At the HSE06@PBE level, orthorhombic AsNbO<sub>4</sub> [Pna2<sub>1</sub>] (+2.4% [001] uniaxial strain) shows a calculated E<sub>g</sub> of 4.42 eV. At the PBEsol level, βII-trilithium vanadate (at 3 gigapascals) shows a unit-cell edge length a of 6.231 Å, a b lattice parameter of 5.362 Å, a c lattice constant of 4.827 Å, a mass per unit volume of 2.796 g/cc and an average nearest-neighbor distance ⟨d<sub>NN</sub>⟩ of 1.792 Å. When Li3VO4 (Pmn21) is measured, a = 6.326, b = 5.446, c = 4.947 Å (diffraction, on the paper's own axes). According to PBE+D2, γ-Si3N4 [Fd-3m] (remark: doubtful: it includes the strain energy of another functional's geometry) has a heat of formation of -1.10 eV atom⁻¹. When Si3N4 (Fd-3m) is measured, the formation enthalpy is -776 kJ/mol, or -1.149 eV/atom (powder, oxide melt drop solution calorimetry). At the PBE level, monoclinic VTiO<sub>4</sub> [Pc] (+1% [001] uniaxial strain) shows a cell volume per atom of 10.5 A^3/atom. At the rev-vdW-DF2 level, hexagonal WTaSe<sub>4</sub> [P-6m2] (+1.5% biaxial strain parallel to (0001)) shows an average DOS within approximately ±0.2 eV of the Fermi level of 0.436 states/eV per atom, an E<sub>strain</sub> of 5.893 meV/atom and an average in-plane normal stress (+ tensile, − compressive) of 3.026 GPa. According to PBEsol, tetragonal NbHfC<sub>2</sub> [P4/mmm] (+3% biaxial strain parallel to (001)) has a unit-cell edge length a of 3.297 Å, a c lattice constant of 4.469 Å, a mass per unit volume of 10.10 g/cc, an average nearest-neighbor distance ⟨d<sub>NN</sub>⟩ of 2.234 Å, a minimum first-shell coordination distance d<sub>min</sub> of Hf of 2.234 Å and a d<sub>max</sub> from Hf to its first coordination shell of 2.331 Å. At the PBEsol level, monoclinic WNbTa<sub>2</sub>S<sub>8</sub> [P2/m] shows an average DOS within approximately ±0.4 eV of the Fermi level of 0.556 states/eV per atom. At the HSE06@PBE level, monoclinic AlGa<sub>2</sub>YN<sub>4</sub> [Pm] (-1.6% biaxial strain parallel to (001)) shows a calculated E<sub>g</sub> of 3.02 eV.